Calculated properties

| formula | space group | case | expt. | functional | remark | calculated band gap [eV] |
|---|---|---|---|---|---|---|
| TlCuO | Cmcm, No. 63 | - | - | PBE0 | doubtful: the step to a band edge, which was taken from another method's bands, may not hold here | 2.01 |
| Zr3VC4 | Pm-3m, No. 221 | -2% biaxial strain in the (110) plane | - | DFT-LDA | - | 0.00 |
| Y3CdAlS7 | P63, No. 173 | +1.5% biaxial strain in the (0001) plane | - | r2SCAN meta-GGA | - | 2.75 |
| Pb2SnGeS4 | - | nanosheet | - | HSE06@PBE | - | 1.42 |
| In2GaAlO6 | P-6m2, No. 187 | +1% biaxial strain in the (0001) plane | - | HSE06 hybrid DFT | - | 3.13 |
| Pb2ZrSnO6 | P4/mmm, No. 123 | - | - | HSE06@PBE | - | 3.57 |
| PZT 50/50 (Pb2ZrTiO6) | P4mm, No. 99 | - | - | r2SCAN meta-GGA | - | 2.05 |
| CsCu2Cl3 | Cmcm, No. 63 | - | CsCu2Cl3 (Cmcm): optical gap 4.33 eV (film, 90 K, optical absorption) | DFT (PBEsol) | - | 1.94 |